Au1 In4 Ir1 Sr2(0 1 0) surface (Amm2), 11.2 Å thick layer; LDA; density of states within about 0.2 eV of the Fermi energy: 0.651 states/eV per atom
Al8 Cu1 Ti2 W1 (Amm2), Hg(Al) (next to 6 Al, 2 Cu, 2 Ti and 2 W), 1 of 24 replaced; r2SCAN; density of states within about 0.4 eV of the Fermi energy: 0.388 states/eV per atom
Ca2 Ni2 Zn1(1 0 0) surface (Immm), 8.2 Å thick layer; rev-vdW-DF2; density of states within about 0.2 eV of the Fermi energy: 0.573 states/eV per atom
Ge4 La1 Pd10 Sc1 (C2/m); r2SCAN+rVV10 (remark: doubtful: it includes the strain energy of another functional's geometry); enthalpy of mixing ΔH_mix from the Immm end members ScPd5Ge2 and LaPd5Ge2: 3.385 meV/atom
Mg2 O4 Si1 (P-3m1), Ni(Si), 1 of 6 replaced; PBEsol; total spin magnetic moment of the cell: 4 Bohr magnetons; largest on-site spin moment: 1.913 Bohr magnetons
Ba1 Co2 N2, film, in (101) orientation,, ~8 Å thick, indexed on the ordered crystal's axes, outermost Co replaced by Cu; r2SCAN (remark: doubtful); valence band maximum below the vacuum level: 3.14 eV
epsilon-MoO3, Mg(Mo), 1 of 8 replaced; HISS; calculated largest energy gap near the Fermi level: 4.439 eV; calculated occupied-unoccupied gap: 4.439 eV; total spin magnetic moment of the cell: 2 Bohr magnetons; largest on-site spin moment: 0.725 Bohr magnetons [observed: undoped MoO3 (orthorhombic alpha-MoO3, Pnma): band gap 3.2 eV]
NaAcPo2 (R-3m), (10-10) surface, 8.3 Å film; PBEsol; valence band maximum below the vacuum level: 4.25 eV
Au1 In1 Pd2 Sn2(11-20) surface (P-3m1), 6.8 Å thick layer; r2SCAN; WF: 4.46 eV
Cu1 Fe1 I4 (C2); HSE12; calculated largest energy gap near the Fermi level: 2.182 eV; calculated occupied-unoccupied gap: 2.182 eV; largest on-site spin moment: 3.889 Bohr magnetons
Co1 Cu5 Y6 (Immm); BEEF-vdW; density of states within about 0.4 eV of the Fermi energy: 0.741 states/eV per atom
Al3 Cd2 In1 O8 (Cm), Au(Cd) (site 2 of 2), 1 of 4 replaced; r2SCAN; total spin magnetic moment of the cell: 1 Bohr magnetons; largest on-site spin moment: 0.319 Bohr magnetons
thiospinel Sc2MnS4, V(S)^0, 28-atom supercell; r2SCAN+rVV10 (remark: not the ground state; doubtful: the moment doesn't fit the electron count, so bands are partly filled on this k-mesh); total spin magnetic moment of the cell: 18.36 Bohr magnetons; largest on-site spin moment: 4.337 Bohr magnetons
C1 Mo2 N2 Ta1 (P-6m2); SevenNet-0 (machine-learned potential); GH: 125.8 GPa; Hill Young's modulus EH: 341.0 GPa; C11: 537.2 GPa; C12: 298.4 GPa; C13: 268.3 GPa; C33: 848.8 GPa
Cr1 I6 Li1 Rb2 (P-3m1); TASK; mh* (harmonic average over directions): 1.125 mₑ; largest on-site spin moment: 3.530 Bohr magnetons
Co4Ga3Al (P4/mmm), (110) surface, 6.0 Å film; PBEsol; average nearest-neighbor distance ⟨dNN⟩: 2.414 Å; extent of the slab's atomic coordinates along the surface normal: 4.340 Å; min. internuclear distance: 2.362 Å
Ca2 Ge1 P2 (Cmc21), V(P)^0 (5-fold site), 30-atom supercell; r2SCAN; calculated largest energy gap near the Fermi level: 0.262 eV; calculated occupied-unoccupied gap: 0.000 eV
Mg1 Pb1 Se2(1 0 0) surface (C2/m), 4.0 Å thick layer; MS1; EA: 2.49 eV
MgLa2Y (I-4m2); OFR2; V/N: 31.3 A^3/atom
Ga2 Mg1 Rh4 Zn1 (P4/mmm), V(Ga)^0 (site 2 of 2), 32-atom supercell; HSE06; density of states within about 0.4 eV of the Fermi energy: 0.305 states/eV per atom
In8 Mg1(0 0 1) surface (I4/mmm), 7.3 Å thick layer; HSE06; surface formation energy: 0.33 J m⁻²
Pt2In3 (P-3m1), Ag substituting for Pt, 16.7% Ag; HSE06; density of states within about 0.4 eV of the Fermi energy: 0.214 states/eV per atom
H1 In1 K1 (R-3m); PBEsol; V/N: 25.7 A^3/atom
In2 Sc1 Y2(1 0 1) surface (P4/mbm), 7.6 Å thick layer; TASK; density of states within about 0.2 eV of the Fermi energy: 0.651 states/eV per atom
GaAl2PSb2 (Imm2), (100) surface, 8.4 Å film; LDA; EA: 4.33 eV
Ba2SrAg (Pnma), (010) surface, 11.1 Å film; PBEsol; calculated energy gap: 0.00 eV
Ge4 O9 Sn1 (C2), Sn(i)^0, 28-atom simulation cell, with respect to the elemental phases; HSE06 (remark: doubtful: it includes the strain energy of another functional's geometry); ΔEf: 1.56 eV
Co1 Fe1 Pt2(1 1 0) surface (Pmmm), 8.7 Å thick layer; PBEsol; average nearest-neighbor distance ⟨dNN⟩: 2.564 Å; extent of the slab's atomic coordinates along the surface normal: 6.462 Å; min. internuclear distance: 2.506 Å
Co1 Ir1 Sc1 Ti1 (F-43m), Sc(Ir)^0, 32-atom supercell; LDA; density of states within about 0.4 eV of the Fermi energy: 0.876 states/eV per atom; total spin magnetic moment of the cell: 0.000 Bohr magnetons; largest on-site spin moment: 0.000 Bohr magnetons
BaAg2Sn2 (I4/mmm), (100) surface, 9.6 Å film; r2SCAN; WF: 3.73 eV
Al1 As3 In2(10-10) surface (P-3m1), 13.6 Å thick layer; PBEsol; average nearest-neighbor distance ⟨dNN⟩: 2.637 Å; extent of the slab's atomic coordinates along the surface normal: 13.82 Å; min. internuclear distance: 2.443 Å
A15 Mo3Sn, Pt(Mo), 1 of 24 replaced; HSE06; density of states within about 0.4 eV of the Fermi energy: 0.476 states/eV per atom